Computed values

| Crystal | Space group | System | Theory | Remark | Result | experiment |
|---|---|---|---|---|---|---|
| ZnO | P42/mnm | +0.5% biaxial strain in the (001) plane | PBE | - | volume 13.1 Å^3/atom | unstrained ZnO (P63mc): volume = 11.90 Å³/atom (293 K, diffraction) |
| rhombohedral TlCuO2 | R-3m, rhombohedral | at 6 GPa | PBE | - | volume 13.4 Å^3/atom | - |
| PbSi2 | P3m1 | - | LDA | - | volume 24.6 Å^3/atom | - |
| TaH2 | Fm-3m | - | PBEsol | without LO-TO splitting | ω_max(Γ) 1314 1/cm | - |
| tetragonal Co3Ru3MoTa | P4mm, tetragonal | - | SCAN | doubtful: it includes the strain energy of another functional's geometry | E_form -0.02 eV atom⁻¹ | - |
| cubic SiGe3C4 | P-43m, cubic | -1% [001] uniaxial strain | r2SCAN+D3(BJ) | - | electron effective mass m* 0.37 m₀ | - |
| cubic iridium triphosphide | Im-3, cubic | using the IrAs3 cell parameters | PET-OMat-S (machine-learned potential) | - | polycrystalline longitudinal sound velocity 5.354 km/s; transverse wave speed c_T in a polycrystalline solid 3.607 km/s; Debye temperature from elastic constants 432.6 K | - |
| Ga2B3N4P | Imm2 | - | PBEsol | - | volume 9.2 Å^3/atom | - |